| crystal | space group | functional | mean atomic volume [Å³/atom] | observed |
|---|---|---|---|---|
| Hf<sub>3</sub>TaAl<sub>2</sub>C<sub>2</sub> | P3m1 | DFT (LDA) | 15.3 | - |
| Mg3Pd3Zn2 | Immm | r2SCAN+rVV10 | 15.2 | - |
| VNi6Al | P63/mmc | DFT-r2SCAN | 10.8 | - |
| Sc<sub>11</sub>Cu<sub>4</sub>Al<sub>9</sub> | Cmmm | DFT-r2SCAN | 18.3 | - |
| BaPtGe | P213 | DFT-r2SCAN | 26.1 | volume = 25.59 Å³/atom (diffraction) |
| Li<sub>2</sub>Sn(OH)<sub>6</sub> | P2<sub>1</sub>/c | DFT-HSE06 | 8.6 | - |
| TlBa<sub>3</sub>I<sub>7</sub> | Cmcm | r2SCAN+rVV10 | 49.7 | - |
| Sr2VN3 | C2/c | r2SCANh | 16.0 | - |
| Ca<sub>2</sub>Ga<sub>3</sub>Si | Pmm2 | r2SCAN+rVV10 | 21.9 | - |
| Sc<sub>2</sub>Mo<sub>2</sub>C<sub>3</sub> | C2/m | DFT-r2SCAN | 13.0 | - |
| LiFe2F6 | P42nm | r2SCAN+U | 11.2 | volume = 11.34 Å³/atom (diffraction) |
| MgPtIn | Pnma | DFT-r2SCAN | 19.2 | - |
| YAg<sub>4</sub>Ir<sub>3</sub>(SO<sub>4</sub>)<sub>8</sub> | C2/m | DFT-HSE06 | 13.7 | - |
| TiNiCu | P4/nmm | DFT-r2SCAN | 12.7 | - |
| L10 NiPt | - | OFR2 | 12.9 | - |
| ordered CdSe<sub>0.75</sub>S<sub>0.25</sub> | Pmm2 | r2SCAN+rVV10 | 27.5 | - |